First-principles data

Pb2HfZrO6 [P4/mmm] was studied in MACE-MPA-0 (machine-learned potential) (remark: without LO-TO splitting), where its highest zone-center phonon equals 740 cm-1.

Within PBEsol, Ni2TiAl [Fm-3m, cubic] (remark: without LO-TO splitting) is found to have a highest zone-center phonon of 328 cm-1.

Within vdW-DF-cx, Cu2GaInO4 [P-3m1] (remark: without LO-TO splitting) is found to have a highest zone-center phonon of 718 cm-1.

Within PBE, W2MoO9 [Cmmm, orthorhombic] (remark: without LO-TO splitting) is found to have a highest zone-center phonon of 942 cm-1.

rock-salt TlBr [Fm-3m, cubic] was studied in PBE (remark: without LO-TO splitting), where its highest zone-center phonon equals 47 cm-1. In the lab, TlBr (Pm-3m) shows a zone-centre TO phonon of 43 cm⁻¹ (infrared reflectivity oscillator fit).

MnNi2O4 [Fd-3m, cubic] was studied in SevenNet-l3i5 (machine-learned potential) (remark: not the ground state; without LO-TO splitting), where its highest zone-center phonon equals 573 cm-1.

2H-GaS (biaxially strained by +1.5% in the (0001) plane) was studied in PBE+D3(BJ) (remark: without LO-TO splitting), where its highest zone-center phonon equals 349 cm-1. Experimentally, unstrained GaS (layered hexagonal, P63/mmc) has a highest zone-centre phonon of 359 cm⁻¹ (Raman spectroscopy).

CdZn2O3 [Imm2, orthorhombic] was studied in PBEsol (remark: without LO-TO splitting), where its highest zone-center phonon equals 528 cm-1.